{"compound": "Ba4ZrTiSn2O12", "space_group": "I4/mmm", "system": "+1% biaxial strain in the (100) plane", "method": "PET-OMAD-S+D3(BJ) (machine-learned potential)", "strain energy [meV per atom]": 2.730, "mean in-plane normal stress in the tension-positive convention [GPa]": 3.182}
{"compound": "CoCu3Al4", "space_group": "P3m1", "method": "PET-OMat-S (machine-learned potential)", "bulk modulus [GPa]": 109}
{"compound": "SrNi2As2", "space_group": "P4/nmm", "system": "keeping the SrPt2As2 lattice", "method": "PBEsol", "density of states within about 0.2 eV of the Fermi energy [states/eV per atom]": 0.737}
{"compound": "InTaO4", "space_group": "Cmmm", "method": "PBEsol0", "calculated direct gap E_g,dir [eV]": 4.824}
{"compound": "Y6InC2Pb", "space_group": "P4/mmm", "method": "r2SCAN", "remark": "doubtful: it includes the strain energy of another functional's geometry", "formation energy per atom [eV atom⁻¹]": -0.74}
{"compound": "Ca3ScNiO6", "space_group": "R-3c", "method": "PBE+U", "magnetization M [μB per atom]": 0.09}
{"compound": "cristobalite-type BPO4", "method": "PBE+D3(BJ)", "bulk modulus [GPa]": 68, "lab value": "bulk modulus 56 GPa (powder, high-pressure X-ray diffraction)"}
{"compound": "MnP-type WP", "space_group": "Pnma", "system": "+0.75% biaxial strain in the (001) plane", "method": "PET-OMAD-S (machine-learned potential)", "average volume per atom [Å³/atom]": 14.4, "lab value": "unstrained WP (Pnma): volume 14.39 Å³/atom (diffraction)"}
{"compound": "AlGaAs2", "space_group": "Pm", "method": "PBEsol", "density ρ [g cm⁻³]": 4.488, "mean NN distance [angstrom]": 2.452, "a-axis length [angstrom]": 9.552, "cell parameter along the b axis [angstrom]": 4.004, "c [angstrom]": 9.552, "angle β between the conventional lattice vectors a and c [deg]": 92.86}
{"compound": "MoW3", "space_group": "Fm-3m", "method": "PBEsol", "average volume per atom [Å³/atom]": 15.6}
{"compound": "YInGa4Al2N8", "space_group": "Pm", "system": "uniaxially strained by +1.2% along [100]", "method": "PBEsol", "a-axis length [angstrom]": 5.768, "cell parameter along the b axis [angstrom]": 3.256, "c [angstrom]": 10.58, "density ρ [g cm⁻³]": 5.420, "mean NN distance [angstrom]": 1.948, "minimum first-shell distance around Y [angstrom]": 2.123}
{"compound": "KBiTi2O6", "space_group": "Pmm2", "system": "keeping the KBiZr2O6 lattice", "method": "RPBE", "calculated direct gap E_g,dir [eV]": 2.626, "lab value": "unstrained K0.5Bi0.5TiO3 (alloy, P4mm): optical gap 3.01 eV (ceramic, direct, UV-visible)"}
{"compound": "Co2PdNi", "space_group": "R-3m", "system": "-2% equibiaxial strain in (0001)", "method": "EAM (force field)", "average volume per atom [Å³/atom]": 11.9}
{"compound": "Hg5S4Te", "space_group": "I-4m2", "system": "+3% biaxial strain in the (100) plane", "method": "PBEsol", "average volume per atom [Å³/atom]": 28.0}
{"compound": "NdB6", "space_group": "Pm-3m", "system": "under 2.5 GPa", "method": "SCAN", "density of states within about 0.2 eV of the Fermi energy [states/eV per atom]": 0.392, "spin polarisation near the Fermi level [%]": 79.53, "largest local spin magnetic moment μ_spin [μ_B]": 2.863, "lab value": "NdB6 (Pm-3m) at ambient pressure: ordered moment 1.74 μB (for Nd, roughly)"}
{"compound": "LuCu2Tl", "space_group": "Fm-3m", "method": "r2SCAN", "density of states within about 0.2 eV of the Fermi energy [states/eV per atom]": 0.278, "Fermi velocity averaged over the Fermi surface [10⁵ m/s]": 8.334}
{"compound": "Gd2Pd2Pb", "space_group": "P4/mbm", "method": "PBE+U", "a-axis length [angstrom]": 7.960, "c [angstrom]": 3.713, "lab value": "a = 7.783, c = 3.721 Å (diffraction)"}
{"compound": "A-type Y2O3", "method": "LDA", "average electronic part of the relative permittivity": 4.464, "lab value": "Y2O3 (Ia-3): electronic permittivity 3.7 (square of refractive index)"}
{"compound": "simple cubic Ge", "method": "r2SCAN", "single-crystal elastic constant C44 [GPa]": 17.32, "Poisson's ratio from the Hill-averaged bulk and shear moduli": 0.331, "longitudinal sound speed in the polycrystalline material [km s⁻¹]": 4.391, "transverse acoustic velocity v_T in polycrystalline form [km s⁻¹]": 2.206, "θ_D from the mean sound velocity [K]": 275.4, "lab value": "Ge (Fd-3m): longitudinal speed of sound 5.41 km/s, transverse speed of sound 3.1 km/s (293 K), Debye temperature 360 K (approximate value); Ge (cubic, Fd-3m): Poisson's ratio 0.278"}
{"compound": "CoAl", "space_group": "R-3m", "system": "R-3m ordering", "method": "MACE-MPA-0 (machine-learned potential)", "average volume per atom [Å³/atom]": 12.2}
{"compound": "NaNbS3", "space_group": "R3c", "method": "PBEsol", "remark": "doubtful", "average electronic part of the relative permittivity": 15.10, "directionally averaged long-wavelength refractive index": 3.886}
{"compound": "Ag5AsBr2", "space_group": "R-3m", "method": "PBEsol", "formation energy per atom [eV atom⁻¹]": 0.00}
{"compound": "cubic perovskite PbTiO3", "system": "under 10 GPa", "method": "HSE06", "calculated band gap E_g [eV]": 2.61}
{"compound": "HfZrTiN3", "space_group": "P-6m2", "method": "PET-OMAD-S (machine-learned potential)", "lowest zone-center optical phonon frequency (negative if imaginary) [cm⁻¹]": 63.56}
{"compound": "CsCuVN2", "space_group": "P-4m2", "system": "on the lattice of RbCuVN2", "method": "r2SCAN", "remark": "doubtful", "largest local spin magnetic moment μ_spin [μ_B]": 1.040}
{"compound": "AlMoC", "space_group": "P31m", "method": "PET-MAD-S 1.6 (machine-learned potential)", "isotropic shear modulus μ (Hill approximation) [GPa]": 101.7, "Hill-averaged Young's modulus [GPa]": 261.1, "single-crystal elastic constant C11 [GPa]": 348.6, "single-crystal elastic constant C12 [GPa]": 81.49, "single-crystal elastic constant C13 [GPa]": 150.4, "single-crystal elastic constant C33 [GPa]": 362.9}
{"compound": "K4CuAgP2", "space_group": "C2/m", "system": "+1% equibiaxial strain in (100)", "method": "SevenNet-l3i5 (machine-learned potential)", "strain energy [meV per atom]": 0.563, "mean in-plane normal stress in the tension-positive convention [GPa]": 0.314}
{"compound": "MgHgZn2Te4", "space_group": "P-4m2", "system": "uniaxially strained by -2.25% along [100]", "method": "PET-OMat-S (machine-learned potential)", "lowest zone-center optical phonon frequency (negative if imaginary) [cm⁻¹]": 28.48}
{"compound": "MgCdTe2", "space_group": "P-4m2", "method": "PET-OMat-S (machine-learned potential)", "remark": "without LO-TO splitting", "highest-frequency Γ mode without LO–TO splitting [cm⁻¹]": 246}
{"compound": "GeSi2", "space_group": "Imma", "system": "under 6 GPa", "method": "PBEsol", "remark": "doubtful: the gap is so narrow that the bands may be inverted", "electron effective mass m* [mₑ]": 0.27}
{"compound": "MgZn3O4", "space_group": "R3m", "system": "-3% [1-100] uniaxial strain, lateral dimensions fixed", "method": "MACE-MPA-0+D3(BJ) (machine-learned potential)", "strain energy [meV per atom]": 7.357, "axial stress under uniaxial loading (tensile positive) [GPa]": -6.505}
{"compound": "CoNi6Cu", "space_group": "P4/mmm", "method": "PBEsol", "magnetization M [μB per atom]": 0.67}